KRb₃Sr₄BiAs₃ (I4mm) by rev-vdW-DF2 (remark: doubtful: it includes the strain energy of another functional's geometry) -> ΔHf -0.78 eV atom⁻¹
CaMg2P2 (P-3m1) by PET-OMAD-S (machine-learned potential) -> bulk modulus B 56 GPa
WMo2STe3Se2 (Cm), -3% biaxial strain in the (001) plane by rVV10 -> strain energy 23.16 meV per atom, average in-plane stress (σxx + σyy)/2 (tensile > 0) -5.385 GPa
Y3RhAl3Sn2 (P-62m) by HSE06 -> bulk modulus B 87 GPa
delafossite ScCuO₂ (R3̄m), -3.6% uniaxial strain along [0001] by WC -> calculated band gap 2.23 eV; vs lab value: unstrained ScCuO2 (3-layer polytype, R-3m): optical gap 3.88 eV (powder, UV-vis absorption spectra)
B20 CoSi, +2.4% uniaxial strain along [110], other dimensions held by PBEsol -> strain energy 7.356 meV per atom, uniaxial normal stress (compression negative) 9.011 GPa
Sn₂Te₂S (C2/m) by r²SCAN+rVV10 -> calculated band gap 0.00 eV
ZrRuPtZn (Pmmm) by r2SCAN -> electrical resistivity at 300 K 10.1 μΩ cm
KCu₂BiCl₆ (R3̄) by M08-HX -> calculated band gap 6.57 eV
Ru₂PtNi (Cmmm) by HSE06 -> ΔHf 0.22 eV atom⁻¹
LaAuSe₂ (C2/m) by r2SCAN -> ΔHf -1.40 eV atom⁻¹
Cd5Hg2S6Se (Imm2), -1% uniaxial strain along [100] by r2SCAN -> frequency of the lowest Γ-point optical mode (negative values denote imaginary frequencies) 15.94 cm-1